- Nb1 Se2 in P63/mmc: LDA (VWN) DOS within ~0.2 eV of EF 0.859 states/eV per atom
- γ-TiCu in P4/nmm, (001) surface, slab thickness = 17.5 Å: LDA DOS within ~0.2 eV of EF 0.976 states/eV per atom
- wurtzite MgO, (11-20) surface, slab thickness = 13.2 Å: r²SCAN+D4 theoretical minimum direct energy gap 3.840 eV [measured: bulk MgO (magnesia, Fm-3m): band gap = 7.8 eV]
- NiCuAl in I4mm: r2SCAN DOS within ~0.2 eV of EF 0.432 states/eV per atom, average Fermi velocity 6.781 10⁵ m/s
- Nb1 O4 Y1 in P2/c, (001) surface, slab thickness = 10.5 Å: PBE0@PBE conduction band minimum below the vacuum level 2.53 eV
- Ge2 S1 Se1 in P21/m, nanosheet, 1L: r²SCAN+rVV10+SOC (remark: doubtful: it includes the strain energy of another functional's geometry) formation energy from the elements -0.12 eV per atom
- Ge1 O4 Si1 in P-421m, (100) surface, slab thickness = 8.7 Å: revPBE (remark: doubtful: it includes the strain energy of another functional's geometry) surface energy σ 0.61 J/m2
- Si4 Ta1 Ti1 in Amm2, V(Si)× (site 2 of 4), 30-site supercell: PBEsol average outward displacement of the defect's nearest neighbors -0.060 Å, maximum atomic displacement in the host lattice 0.271 Å
- Al1 N3 Sc1 Y1 in P3m1: PET-OMat-S (machine-learned potential) volume 11.5 Å3/atom
- Nb2W2S7Se in P3m1, neutral Nb interstitial, 36-atom cell: PBE+D3(BJ) maximum atomic displacement in the host lattice 1.431 Å
- As1 B2 N1 in Cm: PBEsol (remark: doubtful: it includes the strain energy of another functional's geometry) formation energy from the elements -0.11 eV per atom
- Al4 Ba1 Ga4 Sr1 in C2/m: r2SCAN DOS within ~0.4 eV of EF 0.273 states/eV per atom
- SnSiC2 in R3m, (11-20) surface, 6.7 Å film: HSE06@PBE theoretical minimum direct energy gap 1.212 eV
- karrooite (MgTi2O5) in Cmcm: RPBE (remark: doubtful: it includes the strain energy of another functional's geometry) formation energy from the elements -2.92 eV per atom [measured: formation enthalpy = -2509 kJ/mol, or -3.251 eV/atom (298 K, NIST-JANAF thermochemical tables)]
- MoP in P-6m2, (11-20) surface, 6.4 Å film: PBEsol E_vac − EF 4.61 eV
- Al2 Ga1 In3 N6 in P3m1, Ga(Al)× (site 2 of 2), 36-atom cell, chemical potentials of the pure elements: PBEsol ΔEf 1.59 eV
- ZrTi3O8 in Cmmm, (100) surface, 9.7 Å film: revPBE conduction band minimum below the vacuum level 5.53 eV
- Co1 Cu1 Si4 in R-3m: SevenNet-0 (machine-learned potential) (remark: doubtful: it relaxed to a cell whose proportions differ from the given one's by over 8%) formation energy from the elements -0.22 eV per atom
- O6 Si1 Sn1 Zn2 in R3: PBE theoretical width of the largest electronic gap close to EF 2.126 eV, theoretical electronic gap between occupied and empty levels 2.126 eV
- Ge5 Li18 Si3 in P3m1: PBE theoretical density 2.351 g/cm^3, average distance from each atom to its closest neighbor 2.572 Å, unit-cell edge length a 4.446 Å, unit cell dimension c 23.62 Å, average distance from Ge to its 11 nearest neighbors 2.785 Å, average distance from Si to its 11 nearest neighbors 2.781 Å
- Co3 Si4 V2 in P-3m1, v(Co)× (next to 8 Si), 36-atom cell, chemical potentials of the pure elements: r2SCAN (remark: doubtful: it includes the strain energy of another functional's geometry) ΔEf 2.69 eV
- S4 Ti1 V1 in P-3m1, v(Ti)×, 24-atom supercell at -2.4% (0001) epitaxial strain: PBE+D3(BJ) average outward displacement of the defect's nearest neighbors -0.051 Å, maximum atomic displacement in the host lattice 0.052 Å
- α-quartz GeO2, (0001) surface, slab thickness = 5.7 Å: PBEsol average distance from each atom to its closest neighbor 1.701 Å, slab thickness between the outermost nuclei 4.825 Å, minimum atomic pair distance r_min 1.632 Å
- Co1 Ni1 Si2 in Pmn21, (010) surface, slab thickness = 10.3 Å: r2SCAN (remark: doubtful: it includes the strain energy of another functional's geometry) surface energy σ 2.86 J/m2